Calculated properties

Q: What does hybrid DFT (HSE06) give for Fr2CsI3Cl6 [C2/m]?
A: The V/N is 38.6 Å³/atom.

Task: estimate the AM05 result for Sc5RuAl4 [P4/mmm] (remark: doubtful: it includes the strain energy of another functional's geometry).
Answer: formation energy -0.50 eV per atom

Task: estimate the PET-OMAD-S (machine-learned potential) result for ZrGaZn2 [I4/mmm].
Answer: V/N 16.5 Å³/atom

Q: What does PBEsol+DMFT give for VPd3 [Pm-3m] (ε_[111] = +1.5%, uniaxial) (remark: not the ground state)?
A: The maximum long-time d-shell magnetic moment in the paramagnetic phase is 1.763 μB, the largest equal-time local magnetic moment of any d shell is 2.460 μB and the mass enhancement factor is 2.630.

Q: What does DFT (r2SCAN) give for Ba3Au2Hg2As4 [P-3m1]?
A: The formation energy is -0.85 eV per atom.

Task: estimate the r2SCAN+D3(BJ) result for Ba3GeO5 [P-43m] (remark: doubtful).
Answer: reciprocal of the direction-averaged inverse hole effective mass 1.080 m_0

Task: estimate the hybrid DFT (HSE06) result for ordered InP0.5Sb0.5 [C2/m].
Answer: DOS within ~0.4 eV of E_F 0.375 states/eV per atom

Q: What does rSCAN give for KNa2Au3C6 [C2/m] (remark: doubtful: it includes the strain energy of another functional's geometry)?
A: The energy relative to the composition-weighted average of NaAuC2 and KAuC2 in their P4/mmm forms is 16.71 meV/atom.

Task: estimate the PBEsol+D3(BJ) result for Li3BaSr2P3 [R32].
Answer: computed band gap 0.83 eV

Q: What does DFT (LDA) give for CaWF6 [Fm-3m] (remark: without LO-TO splitting)?
A: The highest Γ-point phonon frequency is 705 cm^-1.

Q: What does DFT-PBEsol give for BaSrMgAs2 [Cmc2_1] (under 2 GPa)?
A: The lowest ω_opt(Γ) (< 0 if imaginary) is 67.04 cm^-1.

Q: What does hybrid DFT (HSE06) give for ZnZrIrNi [F-43m] (cell parameters taken from MgZrIrNi) (remark: without LO-TO splitting)?
A: The highest Γ-point phonon frequency is 217 cm^-1.

Task: estimate the DFT (r2SCAN) result for HfZrGe2O8 [Cm] (under 15 GPa).
Answer: computed band gap 4.77 eV

Task: estimate the MACE-MPA-0 (machine-learned potential) result for Ta2Au [P4/nmm].
Answer: V/N 17.8 Å³/atom

Task: estimate the DFT-PBEsol result for Ba4SiGeTe4Se4 [Pm].
Answer: reciprocal of the direction-averaged inverse hole effective mass 0.306 m_0

Task: estimate the hybrid DFT (HSE06) result for HgBe2S2Te [P3m1].
Answer: formation energy -0.53 eV per atom

Task: estimate the DFT-PBEsol result for TlInS [Cmcm] ((001)-plane biaxial strain: -2.4%).
Answer: computed band gap 0.00 eV

Task: estimate the DFT (r2SCAN) result for BaIrSiO6 [P312] (ε_[11-20] = -1%, uniaxial).
Answer: magnetization M 0.32 Bohr magnetons per atom

Task: estimate the hybrid DFT (HSE06) result for ZrAl2Mn3 [P4/mmm].
Answer: computed band gap 0.00 eV

Task: estimate the DFT-PBEsol result for RuPt2Al4 [R-3m].
Answer: computed band gap 0.00 eV

Q: What does HISS give for ordered W0.5Mo0.5Si [Imm2]?
A: The V/N is 14.4 Å³/atom.

Q: What does DFT (LDA) give for TaMoAs2 [Imm2] (-2% biaxial strain in the (100) plane)?
A: The computed band gap is 0.00 eV.

Task: estimate the DFT (r2SCAN) result for ordered In0.25Al0.75N [Amm2] ((001)-plane biaxial strain: +1.5%).
Answer: lowest ω_opt(Γ) (< 0 if imaginary) 143.2 cm^-1, lattice thermal conductivity (κ_xx + κ_yy + κ_zz)/3 at room temperature 79.05 W/(m·K) and average lattice thermal conductivity of the isotopically pure crystal at room temperature 79.54 W/(m·K)

Task: estimate the PET-OMat-S (machine-learned potential) result for PtAl4Ga [P4/mmm].
Answer: incompressibility 88 GPa

Q: What does DFT (LDA) give for Al3BP2As2 [Pmm2] (remark: without LO-TO splitting)?
A: The highest Γ-point phonon frequency is 607 cm^-1.

When YPb2 (Cmcm) is measured, the volume is 27.77 Å³/atom (diffraction).
Task: estimate the hybrid DFT (HSE06) result for YPb2 [P21/m].
Answer: V/N 28.4 Å³/atom

Task: estimate the BEEF-vdW result for ordered SnSb1.5As1.5 [Fmm2].
Answer: formation energy 0.02 eV per atom

Task: estimate the AM05 result for ZnMoN2 [P63/mmc] (remark: doubtful: the gap is so narrow that the bands may be inverted).
Answer: reciprocal of the direction-averaged inverse hole effective mass 0.789 m_0

Task: estimate the r2SCAN+D3(BJ)-ATM result for Mo5Nb3 [P4/mmm] (cell parameters taken from Ta5Nb3).
Answer: DOS within ~0.2 eV of E_F 0.527 states/eV per atom

When unstrained Bi2S3 (Pnma) is measured, the band gap is 1.3 eV (298 K).
Q: What does HSE06+D3(BJ) give for bismuthinite (Bi2S3) [Pnma] ((100)-plane biaxial strain: +1.5%)?
A: The computed band gap is 1.89 eV.

Task: estimate the hybrid DFT (HSE06) result for Ag2CuAl3 [Cmmm] (remark: without LO-TO splitting).
Answer: highest Γ-point phonon frequency 286 cm^-1

Task: estimate the DFT (r2SCAN) result for MoMn2Al [Fm-3m] ((001)-plane biaxial strain: -3%) (remark: doubtful).
Answer: crystal density 6.803 g/cm³, avg. NN distance r_NN 2.646 Å, minimum first-shell coordination distance d_min of Mn 2.646 Å, maximum first-shell bond length around manganese 2.646 Å and (001) out-of-plane strain 4.333 %